Calculated properties

As measured, HInO2 (Pmn21) has an optical gap of 3.7 eV (at an unstated temperature, by diffuse reflectance, on a powder). Within PW91, HInO2(100) in Pmn21, #31 (6.7 Å film) is found to have a theoretical lowest direct band-gap energy E_dir of 1.750 eV. CdAs in Pbca, #61 was studied in HSE06 hybrid DFT, where its theoretical lowest direct band-gap energy E_dir equals 1.140 eV. In experiments on bulk InAs (cubic, F-43m), the band gap is 0.36 eV (300 K). Within HSE06+D3(BJ), ZB indium monoarsenide(110) (8.8 Å film) is found to have a theoretical lowest direct band-gap energy E_dir of 1.395 eV. In experiments on bulk HfO2 (phase not stated), the smallest direct gap is 5.9 eV. The (100) surface of HfO2 in Pca21 (7.8 Å film) was studied in DFT (PBE), where its theoretical lowest direct band-gap energy E_dir equals 4.055 eV. Measurements on Ga0.8Al0.2As (alloy, F-43m) find a band gap of 1.76 eV (film, low temperature, -400 mV bias, photocurrent onset). Within r2SCAN meta-GGA, ordered Ga0.8Al0.2As(010) in Cm, #8 (4.0 Å film) is found to have a theoretical lowest direct band-gap energy E_dir of 2.044 eV. Cd2ZnSTe2 in P3m1, #156 was studied in DFT-LDA (remark: doubtful: the gap is so narrow that the bands may be crossed or inverted), where its theoretical lowest direct band-gap energy E_dir equals 0.096 eV. The (010) surface of SrCaZn4P4 in C2/m (6.0 Å film) was studied in HSE06@PBE, where its theoretical lowest direct band-gap energy E_dir equals 1.625 eV. When GaS (3-layer polytype, R-3m) is measured, the band gap is 2.55 eV (film, room-temperature photoluminescence). Within HSE06@PBE, a 2D sheet of gallium monosulfide (GaS) in R-3m, #166 (1 layer) is found to have a theoretical lowest direct band-gap energy E_dir of 3.535 eV. Experimentally, bulk Al2O3 (α, R-3c) has a band gap of 8.8 eV (300 K). The (11-20) surface of aluminum(III) oxide (Al2O3) in R-3, #148 (9.6 Å film) was studied in HSE06@PBE, where its theoretical lowest direct band-gap energy E_dir equals 5.378 eV. In the lab, bulk HfSe2 (1T, P-3m1) shows a smallest direct gap of 2.02 eV (reflectivity). Within LDA (VWN), a 2D sheet of 1T-hafnium(IV) selenide (2 layers) is found to have a theoretical lowest direct band-gap energy E_dir of 1.283 eV. Within HSE06@PBE, ordered Sn0.5Ge0.5O2(001) in I41/a, #88 (8.0 Å film) is found to have a theoretical lowest direct band-gap energy E_dir of 3.056 eV. ordered In0.5Ga0.5Se in P-3m1, #164 was studied in r2SCAN+rVV10, where its theoretical lowest direct band-gap energy E_dir equals 0.910 eV.